Calculated properties

rhombohedral Mg2MnGa3 (R-3m, #166)
functional: BEEF-vdW
electronic DOS in a window of about ±0.4 eV centered on the Fermi energy: 0.390 states/eV per atom
largest atomic spin magnetic moment: 2.383 Bohr magnetons

HfGeSeTe3 (Cmc21), at 6 GPa
functional: r2SCAN+D3(BJ)
mean atomic volume: 24.8 Å^3/atom

orthorhombic Al8N7As (Fmm2, #42)
functional: DFT (PBEsol)
polycrystalline shear modulus in the Voigt-Reuss-Hill approximation: 97.10 GPa
isotropic Young's modulus in the Voigt–Reuss–Hill (VRH) scheme: 245.0 GPa
ν (Hill average): 0.262
HV (empirical estimate): 14.66 GPa
longitudinal wave velocity of the polycrystalline aggregate: 9.303 km s⁻¹

GeSi7 (R-3m), +1.6% biaxial strain in the (0001) plane
functional: SevenNet-l3i5 (machine-learned potential)
E_strained − E_unstrained: 4.191 meV/atom
mean biaxial stress (tension positive): 1.744 GPa

monoclinic Sr2Ca2Sn3GeN4 (Pm, #6)
functional: HSE06 hybrid DFT
mean atomic volume: 19.1 Å^3/atom

trigonal CsKTeSe (P3m1, #156)
functional: r2SCAN meta-GGA
electron band mass: 0.37 m_0

orthorhombic cesium lead bromide
functional: PET-MAD-S 1.6 (machine-learned potential)
mean atomic volume: 38.5 Å^3/atom
expt.: volume = 39.83 Å³/atom (diffraction)

tetragonal Ti2AuAg (I4/mmm, #139)
functional: MACE-MPA-0 (machine-learned potential)
mean atomic volume: 17.1 Å^3/atom

MnFeCo2Ni (Fmm2), -2.4% biaxial strain in the (001) plane
functional: DFT (PBEsol)
lattice parameter a: 2.726 Å
b lattice parameter: 3.792 Å
lattice constant c: 19.95 Å
D_calc: 9.253 g/cm3
mean nearest-neighbor separation: 2.335 Å
min. Co–1NN distance: 2.335 Å

Rh6PdPt (Cmmm)
functional: DFT (PBEsol)
bulk modulus K: 284 GPa

cubic CuVO3 (Im-3, #204), -3% biaxial strain in the (001) plane
functional: r2SCAN meta-GGA
D_calc: 5.974 g/cm3
mean nearest-neighbor separation: 1.908 Å
min. V–1NN distance: 1.855 Å
longest V–neighbour distance in the first coordination sphere: 1.929 Å
(001) out-of-plane strain: 2.317 %

monoclinic Sr4CrFeO6 (C2/m, #12), +1.6% uniaxial strain along [001]
functional: r2SCAN meta-GGA
mean atomic volume: 15.1 Å^3/atom

MnCo2Al (Fm-3m), +1.5% biaxial strain in the (001) plane, other dimensions held
functional: r2SCAN meta-GGA
calculated energy band gap: 0.00 eV

ZnInGeAs3 (Cm), -3% biaxial strain in the (001) plane
functional: optB88-vdW
electronic DOS in a window of about ±0.2 eV centered on the Fermi energy: 0.025 states/eV per atom

monoclinic CrMoIr2 (P2/m, #10)
functional: PET-OMat-S (machine-learned potential)
remark: without LO-TO splitting
highest-frequency Γ mode without LO–TO splitting: 242 cm⁻¹

monoclinic Cu2SiS3, at 2.5 GPa
functional: r2SCAN meta-GGA
electron band mass: 0.29 m_0

fcc nickel, +1.5% uniaxial strain along [111]
functional: r2SCAN+SOC
electronic DOS in a window of about ±0.2 eV centered on the Fermi energy: 1.300 states/eV per atom
largest atomic spin magnetic moment: 0.738 Bohr magnetons
maximum absolute m_orb over all atomic sites: 0.049 Bohr magnetons
expt.: unstrained Ni (fcc, Fm-3m): ordered moment = 0.6 μB (for Ni, 0 K, neutron diffraction)

hexagonal VMoN2 (P-6m2, #187)
functional: r2SCAN+D3(BJ)
electronic DOS in a window of about ±0.2 eV centered on the Fermi energy: 0.460 states/eV per atom
Fermi velocity averaged over the Fermi surface: 4.388 10⁵ m/s

hexagonal BaCo3Ni2 (P6/mmm, #191)
functional: r2SCAN meta-GGA
electronic DOS in a window of about ±0.2 eV centered on the Fermi energy: 0.931 states/eV per atom
spin polarisation in the vicinity of the Fermi level: -73.71 %
elastic stiffness c11: 24.45 GPa
elastic stiffness c12: 113.6 GPa
elastic stiffness c13: 104.7 GPa
elastic stiffness c33: 170.8 GPa

orthorhombic BaCaTi2O6 (Pmm2, #25), on the lattice of BaSrTi2O6
functional: MACE-MPA-0+D3(BJ) (machine-learned potential)
lowest Γ-point phonon frequency excluding acoustic modes (imaginary reported as negative): -63.22 cm⁻¹

tetragonal ScZr4TiSi4 (P4/m, #83)
functional: DFT (PBEsol)
bulk modulus K: 136 GPa

PbCd6S7 (R3m)
functional: HSE06 hybrid DFT
mean atomic volume: 26.8 Å^3/atom

orthorhombic Mg5Zn (Amm2, #38), +2% biaxial strain in the (100) plane
functional: DFT (PBEsol)
mean atomic volume: 21.4 Å^3/atom

Ag5Pd3Al (Imm2), +2.4% biaxial strain in the (010) plane, other dimensions held
functional: r2SCAN meta-GGA
electronic DOS in a window of about ±0.2 eV centered on the Fermi energy: 0.285 states/eV per atom
E_strained − E_unstrained: 15.26 meV/atom
mean biaxial stress (tension positive): 5.931 GPa

cubic BaSnHf2O6 (Fm-3m, #225)
functional: HSE06 hybrid DFT
remark: doubtful
harmonic average of the effective mass of holes over crystal directions: 0.846 m_0

rhombohedral RuAuF6 (R-3m, #166)
functional: DFT (PBEsol)
largest atomic spin magnetic moment: 1.663 Bohr magnetons

cubic perovskite SrNbO3 (Pm-3m), -1% biaxial strain in the (001) plane
functional: DFT (PBEsol)
mean atomic volume: 12.8 Å^3/atom
expt.: unstrained SrNbO3 (Pnma): volume = 13.07 Å³/atom (diffraction)

trigonal Pb4Sn2Se5Te (P3m1, #156)
functional: DFT (PBEsol)
lattice parameter a: 4.314 Å
lattice constant c: 21.18 Å
D_calc: 7.725 g/cm3
mean nearest-neighbor separation: 3.024 Å
min. Sn–1NN distance: 2.974 Å
longest Sn–neighbour distance in the first coordination sphere: 3.009 Å

tetragonal Hf5Te4 (I4/m, #87), +4.5% shear strain between [001] and [100]
functional: LDA (VWN)
electronic DOS in a window of about ±0.2 eV centered on the Fermi energy: 0.561 states/eV per atom

orthorhombic Y6Ir3CoNi2Zn3 (Imm2, #44), -0.75% uniaxial strain along [001]
functional: r2SCAN meta-GGA
lattice parameter a: 8.267 Å
b lattice parameter: 12.51 Å
lattice constant c: 5.544 Å
D_calc: 8.584 g/cm3
mean nearest-neighbor separation: 2.631 Å
min. Y–1NN distance: 2.829 Å

tetragonal Zr5GaGe2 (I4/mcm, #140), on the lattice of Zr5GaSn2
functional: r2SCAN meta-GGA
calculated energy band gap: 0.00 eV

orthorhombic germanium dioxide (GeO2) (Ama2, #40)
functional: mBJ
median photon energy of the optical transitions: 13.49 eV